Computed values

Ta$_2$Ti$_2$CrVC$_6$ (C2, #5); PET-OMat-S (machine-learned potential); volume: 10.2 Å³ per atom
HgCd3S2Te2 (P3m1); MACE-MPA-0 (machine-learned potential); volume: 31.6 Å³ per atom
GaCu$_4$Lu (Cmmm, #65); DFT (LDA); volume: 13.9 Å³ per atom
Sn$_2$Pb$_3$MgTe$_6$ (C2/m, #12), at 2 GPa; PET-OMAD-S (machine-learned potential); volume: 30.0 Å³ per atom
cubic ReO$_3$, at 6 GPa; SOGGA; volume: 13.0 Å³ per atom [measured: ReO3 (Pm-3m) at ambient pressure: volume 13.02 Å³/atom (diffraction)]
TlPbNaBr$_6$ (P312, #149); SevenNet-l3i5+D3(BJ) (machine-learned potential); volume: 32.8 Å³ per atom
TaNbC2 (R3m); DFT (r2SCAN); volume: 11.4 Å³ per atom
MnCoZn4 (P4/mmm); hybrid DFT (HSE06) (remark: doubtful); volume: 14.4 Å³ per atom
Nb$_2$Hf$_2$CN$_2$ (Imm2, #44); SG4; volume: 12.6 Å³ per atom
Al$_2$TiSr$_3$O$_9$ (P$\bar{3}$m1, #164), +0.5% biaxial strain in the (0001) plane; hybrid DFT (HSE06); volume: 11.3 Å³ per atom
Nb$_2$VZrN$_4$ (P3m1, #156); hybrid DFT (HSE06); volume: 10.2 Å³ per atom
Mn3Si (Fm-3m), -3.6% uniaxial strain along [001]; PET-OMat-S (machine-learned potential); volume: 10.9 Å³ per atom [measured: unstrained Mn3Si (Fm-3m): volume 11.67 Å³/atom (diffraction)]
Ga$_4$Ba$_2$Te$_5$Se$_3$ (Pm, #6); hybrid DFT (HSE06); volume: 33.6 Å³ per atom
La3MnSb (P4mm); r2SCAN-L; volume: 28.8 Å³ per atom
In$_2$ZnLa$_3$ (P4/mmm, #123), +1.5% biaxial strain in the (001) plane; r2SCAN+SOC; volume: 29.8 Å³ per atom
AlClBr$_2$ (P1, #1); vdW-DF3-opt1; volume: 25.2 Å³ per atom
Ta$_4$Sr$_2$Pb$_3$Ba$_3$O$_{18}$ (P$\bar{6}$, #174); SevenNet-0 (machine-learned potential); volume: 16.8 Å³ per atom
Ti5In (P4/mmm); DFT (LDA); volume: 16.7 Å³ per atom
Zn$_2$Mg$_3$S$_3$Se$_2$ (R3m, #160), at 1 GPa; DFT (r2SCAN); volume: 22.4 Å³ per atom
Ca$_4$N$_2$ClI (R$\bar{3}$m, #166), -2.4% biaxial strain in the (11-20) plane; DFT (PBEsol); volume: 19.5 Å³ per atom
C3BrN (P21/m); r2SCAN+rVV10+SOC (remark: doubtful: it relaxed to a cell whose proportions differ from the given one's by over 8%); volume: 18.2 Å³ per atom
Ag$_3$SbTe$_4$ (I$\bar{4}$2m, #121); r2SCAN+D3(BJ); volume: 32.5 Å³ per atom
Ga$_6$As$_5$Sb (P$\bar{4}$m2, #115); PET-OMat-S (machine-learned potential); volume: 24.8 Å³ per atom
NiAs-type ScTe (P63/mmc), -2% biaxial strain in the (11-20) plane; DFT (LDA); volume: 23.5 Å³ per atom
Ir$_2$YMgGe$_2$ (P$\bar{3}$m1, #164); SevenNet-0 (machine-learned potential); volume: 17.7 Å³ per atom
AlBP$_2$ (R3m, #160); WC; volume: 15.9 Å³ per atom
AuRb$_2$Cs$_2$I$_3$ (Cmmm, #65); DFT (PBEsol); volume: 50.0 Å³ per atom
SrBaK$_2$I$_6$ (R3, #146), -1.5% biaxial strain in the (0001) plane; DFT (PBEsol); volume: 48.1 Å³ per atom
InScS$_2$ (P6$_3$/mmc, #194); hybrid DFT (HSE06); volume: 22.6 Å³ per atom
Ga4BP4Sb (R3m); DFT (LDA); volume: 19.4 Å³ per atom
W$_3$Mo$_2$N$_5$ (P$\bar{6}$m2, #187); SCAN; volume: 10.1 Å³ per atom
ZnNaKO$_2$ (C2/c, #15); DFT (r2SCAN); volume: 14.9 Å³ per atom [measured: ZnNaKO2 (P21/c): volume 15.13 Å³/atom (diffraction)]